At the PBE+D3(BJ) level, W$_4$S$_5$Se$_3$ in Cm shows a theoretical smallest direct gap of 1.375 eV.
According to HSE06 hybrid DFT, wurtzite-derived beta-CuGaO$_2$ (-1.5% biaxial strain in the (100) plane) has a theoretical smallest direct gap of 1.337 eV. Experiment gives unstrained CuGaO2 (Pna21) a band gap of 1.47 eV (powder, diffuse reflectance absorption edge).
According to r2SCAN meta-GGA, Pb$_2$Si$_6$CGe$_7$ in P3m1 (at 1 GPa) has a volume of 21.7 Å³ per atom.
At the DFT (PBEsol) level, Ba$_2$S$_3$ in I4$_1$md shows a volume of 27.8 Å³ per atom.